Calculated properties

- Sc₂SrBaSe₆ (Cm, #8): DFT-PBEsol (remark: without LO-TO splitting) top zone-centre optical mode 270 cm⁻¹
- LuBaF₅ (P4/mmm, #123): DFT-PBEsol (remark: without LO-TO splitting) top zone-centre optical mode 441 cm⁻¹
- Ge3Sn2S3Se2 (R3m), at 2 GPa: PET-OMAD-S (machine-learned potential) (remark: without LO-TO splitting) top zone-centre optical mode 247 cm⁻¹
- strontium oxide (P4₂/mnm, #136): DFT-PBEsol (remark: without LO-TO splitting) top zone-centre optical mode 435 cm⁻¹; vs experimental value: SrO (Fm-3m): highest zone-centre phonon = 224 cm⁻¹